First-principles data

Crystal & Space group & Case & Functional & Result & measured \\
\hline
MgYAlPb$_{2}$ & P3m1 & - & HSE03 & theoretical energy gap 0.00 eV & - \\
Zr$_{2}$N$_{2}$Se & P6$_{3}$/mmc & -0.5% biaxial strain in the (0001) plane & HSE06 hybrid DFT & lattice constant a 3.619 Å; length of lattice vector c 13.25 Å; ρ$_{calc}$ 6.395 g/cm3; average nearest-neighbor distance 2.287 Å; shortest Zr nearest-neighbour distance 2.133 Å; maximum first-shell Zr–neighbour separation r$_{max}$ 2.172 Å & unstrained Zr2N2Se (P63/mmc): a = 3.64, c = 13.164 Å \\
BeMn$_{3}$S$_{4}$ & Cm & - & HSE06 hybrid DFT & cell volume per atom 20.1 Å³ per atom & - \\
AuNi2Zn & I-4m2 & - & HSE06 hybrid DFT & cell volume per atom 12.9 Å³ per atom & - \\